Calculated properties

- palladium monosilicide (space group Pmmn, No. 59): PET-OMAD-S (machine-learned potential) atomic volume 14 Å³ per atom; vs expt.: PdSi (Pnma): volume 14.51 Å³/atom (diffraction)
- ScInAlN3 (space group P3m1, No. 156): MACE-MPA-0 (machine-learned potential) minimum optical phonon frequency ω_min at the Γ point (imaginary modes negative) 120.3 cm^-1
- B1 tantalum carbide, under uniaxial strain of -0.75% in the [111] direction: GGA-PBE calculated Eg 0.0 eV
- lithium gadolinium fluoride (space group Cmcm, No. 63): PBE+U magnetic moment 1.2 μB per atom
- Mg4SnSiO8 (space group P3m1, No. 156): GGA-PBEsol static k value 11
- LiAg3Cl4 (space group C2/m, No. 12): MACE-MPA-0 (machine-learned potential) atomic volume 21 Å³ per atom
- Ga3PAs2 (space group P3m1): PET-OMat-S (machine-learned potential) formation energy from the elements -0.4 eV per atom
- C3Si5 (space group P3m1, No. 156): r²SCAN calculated Eg 0.0 eV
- CuAlTe2 (space group R-3m): LDA DOS within ~0.2 eV of EF 0.479 states/eV per atom, Fermi velocity averaged over the Fermi surface 5.674 10⁵ m/s
- ScVF6 (space group P-31m): PBE+D3(BJ) DOS within ~0.2 eV of EF 0.819 states/eV per atom, spin polarisation of the electronic states near the Fermi level 100 %, largest local spin magnetic moment μ_spin 1.485 μ_B
- TiWO4 (space group I-4m2, No. 119): GGA-PBEsol calculated Eg 0.0 eV
- NbMo2CN2 (space group P3m1, No. 156), under +4.5% shear between [0001] and [11-20]: GGA-PBE mean nearest-neighbor separation 2.148 Å, distance from molybdenum to the closest atom in its first coordination shell 2.128 Å, longest Mo bond length in the first coordination shell 2.266 Å
- bismuth antimonate (space group Cmmm, No. 65), under uniaxial strain of +2.4% in the [001] direction: GGA-PBE strain energy 5.373 meV/atom, uniaxial stress (+ tensile, − compressive) 4.886 GPa
- Ga3Al2N5 (space group I-4m2, No. 119), +1.5% strain along the [001] axis, no transverse cell relaxation: GGA-PBE electron band mass 0.20 m_e
- WTiCN (space group R3m, No. 160): GGA-PBEsol DOS within ~0.2 eV of EF 0.335 states/eV per atom, Fermi velocity averaged over the Fermi surface 6.371 10⁵ m/s
- K2TaNbO6 (space group P4/mmm, No. 123): GGA-PBE (remark: doubtful: it includes the strain energy of another functional's geometry) formation energy from the elements -2.6 eV per atom